cubic perovskite RbCaH3
functional: DSH
calculated largest eigenvalue gap in the neighborhood of the Fermi level: 6.214 eV
calculated E_LUMO − E_HOMO: 6.214 eV

Be2Y2SiO7 (P-421m), neutral Y interstitial, 48-atom cell
functional: HISS
calculated largest eigenvalue gap in the neighborhood of the Fermi level: 5.020 eV
calculated E_LUMO − E_HOMO: 1.191 eV
total magnetization of the cell: 1 μB
highest spin moment of any atom: 0.299 μB

La2MoO6 (P21/c)
functional: r2SCAN0
calculated largest eigenvalue gap in the neighborhood of the Fermi level: 4.924 eV
calculated E_LUMO − E_HOMO: 4.924 eV
observed: La2MoO6 (I-42m): band gap 3.65 eV (powder, absorption edge from reflection spectrum)

InAlSe3 (Cmc21)
functional: HSE06+D3(BJ)
calculated largest eigenvalue gap in the neighborhood of the Fermi level: 2.001 eV
calculated E_LUMO − E_HOMO: 2.001 eV

In2Al5As7 (Cm, monoclinic)
functional: GGA-PBEsol
calculated largest eigenvalue gap in the neighborhood of the Fermi level: 1.124 eV
calculated E_LUMO − E_HOMO: 1.124 eV

hexagonal ZnS, iridium incorporated on the zinc sublattice (Ir_Zn), 1 of 18 replaced
functional: r2SCAN+D3(BJ)-ATM
calculated largest eigenvalue gap in the neighborhood of the Fermi level: 1.048 eV
calculated E_LUMO − E_HOMO: 1.048 eV
observed: undoped ZnS (2H, P63mc): band gap 3.91 eV (2 K, gap at Gamma)

Ga2AlBAs4 (R3m, rhombohedral), neutral aluminum monovacancy (V_Al), 72-site supercell
functional: HSE06
calculated largest eigenvalue gap in the neighborhood of the Fermi level: 0.536 eV
calculated E_LUMO − E_HOMO: 0.000 eV

LiCaAs (P4/nmm, tetragonal), neutral arsenic antisite on the lithium site (As_Li), 24-site supercell
functional: GGA-PBEsol
calculated largest eigenvalue gap in the neighborhood of the Fermi level: 0.559 eV
calculated E_LUMO − E_HOMO: 0.559 eV

Cd2ZnTe3 (Pm, monoclinic)
functional: GW (G0W0@r2SCAN)
calculated largest eigenvalue gap in the neighborhood of the Fermi level: 1.621 eV
calculated E_LUMO − E_HOMO: 1.621 eV

Ga6Al9AsP11Sb3 (C2)
functional: revTPSS
calculated largest eigenvalue gap in the neighborhood of the Fermi level: 0.811 eV
calculated E_LUMO − E_HOMO: 0.811 eV

fergusonite LuNbO4 (C2/c), Gd substituting for Lu, 1 in 4
functional: HSE06
calculated largest eigenvalue gap in the neighborhood of the Fermi level: 5.143 eV
calculated E_LUMO − E_HOMO: 5.143 eV
total magnetization of the cell: 7 μB
highest spin moment of any atom: 6.841 μB

PBr5 (Pbcm, orthorhombic), neutral phosphorus monovacancy (V_P), 48-site supercell
functional: r2SCAN0
remark: doubtful
calculated largest eigenvalue gap in the neighborhood of the Fermi level: 1.751 eV

Ge6SSe4Te (P3m1, trigonal), neutral sulfur antisite on the selenium site (S_Se) (site 2 of 4), 36-site supercell
functional: HSE06
calculated largest eigenvalue gap in the neighborhood of the Fermi level: 0.510 eV
calculated E_LUMO − E_HOMO: 0.510 eV

Cs3GeF7 (P4/mbm, tetragonal), gallium incorporated on the germanium sublattice (Ga_Ge), 1 of 4 replaced
functional: HISS
calculated largest eigenvalue gap in the neighborhood of the Fermi level: 7.994 eV
calculated E_LUMO − E_HOMO: 0.000 eV
total magnetization of the cell: 1 μB
highest spin moment of any atom: 0.238 μB

alpha-Zn3V2O8, mercury incorporated on the zinc sublattice (Hg_Zn) (site 2 of 2), 1 of 6 replaced
functional: r2SCAN+D3(BJ)-ATM
calculated largest eigenvalue gap in the neighborhood of the Fermi level: 2.750 eV
calculated E_LUMO − E_HOMO: 2.750 eV
observed: undoped Zn3V2O8 (Cmce): band gap 2.96 eV (powder, UV-vis absorption edge with integrating sphere)

orthorhombic Bi2SiO5 (Cmc2_1, orthorhombic), germanium incorporated on the bismuth sublattice (Ge_Bi), 1 of 8 replaced
functional: GGA-PBEsol
remark: doubtful
calculated largest eigenvalue gap in the neighborhood of the Fermi level: 1.151 eV